PET-OMat-S (machine-learned potential) run on PbCdSeTe in P3m1 finished: wavenumber of the lowest-lying optical phonon at the Brillouin zone centre (negative if imaginary) = 22.80 cm^-1
SevenNet-0+D3(BJ) (machine-learned potential) run on KAlF₄ in Cmmm finished: wavenumber of the lowest-lying optical phonon at the Brillouin zone centre (negative if imaginary) = 20.19 cm^-1
PBE+D3(BJ) run on Ga2TeSe in R3m, at 8 GPa finished: wavenumber of the lowest-lying optical phonon at the Brillouin zone centre (negative if imaginary) = 50.42 cm^-1
GFN1-xTB (tight binding) run on TaW₂MoS₈ in P-6m2 finished: wavenumber of the lowest-lying optical phonon at the Brillouin zone centre (negative if imaginary) = 12.84 cm^-1
MACE-MPA-0+D3(BJ) (machine-learned potential) run on Ba₂SnTi₃O₉ in P4/mmm finished: wavenumber of the lowest-lying optical phonon at the Brillouin zone centre (negative if imaginary) = -176.1 cm^-1
SevenNet-l3i5 (machine-learned potential) run on Pt₂Al in P6₃/mmc finished: wavenumber of the lowest-lying optical phonon at the Brillouin zone centre (negative if imaginary) = 51.17 cm^-1
DFT (PBE) run on ordered ZnTe₀.₅Se₀.₅ in P-4m2, under biaxial strain of -0.5% in the (100) plane finished: wavenumber of the lowest-lying optical phonon at the Brillouin zone centre (negative if imaginary) = 58.87 cm^-1
DFT (PBE) run on CoTe in P6₃/mmc finished: wavenumber of the lowest-lying optical phonon at the Brillouin zone centre (negative if imaginary) = 97.46 cm^-1
Stillinger-Weber (force field) run on Cd₅S₂SeTe₂ in R3m, -2.25% strain along [0001], no Poisson relaxation finished: wavenumber of the lowest-lying optical phonon at the Brillouin zone centre (negative if imaginary) = 36.56 cm^-1
PET-OMat-S (machine-learned potential) run on ZnMnSb₂ in P4/nmm (remark: not the ground state) finished: wavenumber of the lowest-lying optical phonon at the Brillouin zone centre (negative if imaginary) = -66.30 cm^-1
DFT (PBE) run on 4H-SiC in P6₃mc, under biaxial strain of -1.5% in the (0001) plane finished: wavenumber of the lowest-lying optical phonon at the Brillouin zone centre (negative if imaginary) = 190.5 cm^-1, orientationally averaged electronic relative permittivity ε_r,∞ = 7.071, n_∞ (orientational average) = 2.659, double refraction (n_e − n_o) = 0.081 [experiment: SiC (4-layer polytype, P63mc): size of the birefringence = 0.0543 (doped, at 584 nm, interference fringes in a prism); unstrained SiC (4-layer polytype, P63mc): electronic permittivity = 6.56 (in the basal plane, long-wavelength limit of Cauchy fit to measured indices); unstrained SiC (4H, P63mc): refractive index = 2.698 (at 498 nm)]
MACE-MPA-0 (machine-learned potential) run on Cu2InGaO4 in P-3m1, +1.2% biaxial strain in the (0001) plane finished: wavenumber of the lowest-lying optical phonon at the Brillouin zone centre (negative if imaginary) = 41.93 cm^-1
EAM (force field) run on NiAgCuAl in F-43m finished: wavenumber of the lowest-lying optical phonon at the Brillouin zone centre (negative if imaginary) = 150.3 cm^-1
r2SCAN meta-GGA run on AlNbO₄ in Pbcn, +2.4% (001) biaxial strain, out-of-plane dimension fixed finished: wavenumber of the lowest-lying optical phonon at the Brillouin zone centre (negative if imaginary) = -69.60 cm^-1, orientationally averaged electronic relative permittivity ε_r,∞ = 5.074, n_∞ (orientational average) = 2.253
GFN1-xTB (tight binding) run on wurtzite GaN, under biaxial strain of +3% in the (11-20) plane finished: wavenumber of the lowest-lying optical phonon at the Brillouin zone centre (negative if imaginary) = 98.58 cm^-1
DFT (PBEsol) run on Ba₂PCl in R-3m, +0.8% [11-20] uniaxial strain finished: wavenumber of the lowest-lying optical phonon at the Brillouin zone centre (negative if imaginary) = 74.15 cm^-1
PET-OMat-S (machine-learned potential) run on chalcopyrite AgGaS2 in I-42d, +2% biaxial strain in the (001) plane finished: wavenumber of the lowest-lying optical phonon at the Brillouin zone centre (negative if imaginary) = 37.72 cm^-1
PET-MAD-S 1.6 (machine-learned potential) run on YAlN₂ in P4/mmm, lattice fixed to that of YScN₂ finished: wavenumber of the lowest-lying optical phonon at the Brillouin zone centre (negative if imaginary) = -348.6 cm^-1
DFT (PBE) run on tetragonal PbTiO3 in P4mm, +1.6% uniaxial strain along [001], other dimensions held finished: wavenumber of the lowest-lying optical phonon at the Brillouin zone centre (negative if imaginary) = 92.95 cm^-1, orientationally averaged electronic relative permittivity ε_r,∞ = 6.040, n_∞ (orientational average) = 2.458, double refraction (n_e − n_o) = -0.055 [experiment: unstrained PbTiO3 (P4mm): electronic permittivity = 7 (300 K); unstrained PbTiO3 (tetragonal, P4mm): refractive index = 2.75 (at 589 nm)]
DFT (PBEsol) run on cubic perovskite BaTiO₃, under biaxial strain of -1.5% in the (001) plane finished: wavenumber of the lowest-lying optical phonon at the Brillouin zone centre (negative if imaginary) = -231.4 cm^-1
DFT (PBE) run on dhcp Al, under biaxial strain of +2% in the (0001) plane finished: wavenumber of the lowest-lying optical phonon at the Brillouin zone centre (negative if imaginary) = 82.90 cm^-1
DFT (PBEsol) run on Ga2SeS in Pmn21 finished: wavenumber of the lowest-lying optical phonon at the Brillouin zone centre (negative if imaginary) = 57.05 cm^-1, orientationally averaged electronic relative permittivity ε_r,∞ = 8.088, n_∞ (orientational average) = 2.844 [experiment: Ga2SeS (alloy, P63/mmc): electronic permittivity = 6.21 (single-oscillator fit of optical refractive index)]
DFT (PBEsol) run on w-BN, +3% strain along [0001], no Poisson relaxation finished: wavenumber of the lowest-lying optical phonon at the Brillouin zone centre (negative if imaginary) = 463.3 cm^-1, orientationally averaged electronic relative permittivity ε_r,∞ = 4.701 [experiment: unstrained BN (zincblende, F-43m): electronic permittivity = 4.5]
PET-OMat-S (machine-learned potential) run on Ti₂NbVSi₄ in Pmm2 finished: wavenumber of the lowest-lying optical phonon at the Brillouin zone centre (negative if imaginary) = 27.88 cm^-1